DFT results

Crystal  Space group  Theory  Remark  Formation energy [eV per atom]  expt.
Si4C  R3m  r2SCAN  -  0.25  -
InGa5Al2Se8  P3m1  PBE+D3(BJ)  -  -0.57  -
TaIrTe4  Pmn21  PBE+D3(BJ)  -  -0.34  -
BP  P63/mmc  LDA  -  0.02  BP (F-43m): formation enthalpy = -0.5984 eV/atom (298 K, fluorine combustion calorimetry)
InAlGa2O6  Cm  PBEsol  -  -2.15  -
ScInAlN3  P3m1, trigonal  PET-MAD-S 1.6 (machine-learned potential)  -  -1.12  -
ScInO3  R3c, rhombohedral  PBE  doubtful: it includes the strain energy of another functional's geometry  -2.51  -
Ta5NbSb2  P-4m2  WC  doubtful: it includes the strain energy of another functional's geometry  -0.16  -